DFT results

compound  space group  case  theory  remark  result  observed
VIrSi  F-43m  -  PET-OMat-S (machine-learned potential)  -  bulk modulus B 176 GPa  -
Li7SbO6  R3  -  PBE0@PBE  -  calculated smallest direct gap 6.338 eV  -
KLiNb2O6  C2  +0.8% biaxial strain in the (001) plane  GGA-PBEsol  -  atomic volume 14.0 A^3/atom  -
ZnSiO3  R32  +4.5% uniaxial strain along [11-20]  GGA-PBEsol  -  ⟨ε⊥⟩ -1.374 %  -
KFeZr2O6  Amm2  -  r²SCAN  not the ground state  magnetization M 0.50 μB/atom  -
MgRuSn4  I4/mcm  +2.4% biaxial strain in the (001) plane  GGA-PBE  -  calculated band gap 0.00 eV  -
Pt2AgIn  P4/mmm  -  MACE-MPA-0 (machine-learned potential)  -  Voigt–Reuss–Hill shear modulus 49.53 GPa; Young's modulus (Voigt–Reuss–Hill average) 133.6 GPa; C11 205.4 GPa; C12 116.4 GPa; C13 125.6 GPa; C33 176.7 GPa  -
Na8InHg3Pb4  P-6m2  +3% biaxial strain in the (0001) plane  DFT-LDA  -  atomic volume 27.6 A^3/atom  -
KNaNb2O6  R3m  +2.4% shear strain between [0001] and [1-100]  HSE03  -  calculated band gap 3.41 eV  -
Mn2AlSb  P2_1  -  GGA-PBEsol  -  density of states within about 0.2 eV of the Fermi energy 0.518 states/eV per atom; spin polarization near the Fermi level -44.68 %; highest spin moment of any atom 2.338 μB  -
InGaPSb  Pm  +0.75% biaxial strain in the (001) plane  GGA-PBE  -  density of states within about 0.2 eV of the Fermi energy 0.077 states/eV per atom; strain energy 0.911 meV per atom; ⟨σ∥⟩ (tension positive) 0.725 GPa  -
Ga3AlN2As2  Cm  -  GGA-PBEsol  -  formation energy -0.30 eV per atom  -
hcp Li  -  -  r²SCAN  -  atomic volume 21.1 A^3/atom  volume 21.34 Å³/atom (78 K, diffraction)
fluorite CaF2  -  +2% biaxial strain in the (001) plane  GGA-PBE  -  atomic volume 14.4 A^3/atom  unstrained CaF2 (Fm-3m): volume 13.58 Å³/atom (diffraction)
spinel MgGa2O4  Fd-3m  +4.5% biaxial strain in the (001) plane  GFN1-xTB (tight binding)  -  atomic volume 11.3 A^3/atom  -
Sr2RuO2S2  Imm2  +2% biaxial strain in the (001) plane  r²SCAN  -  calculated band gap 0.00 eV  -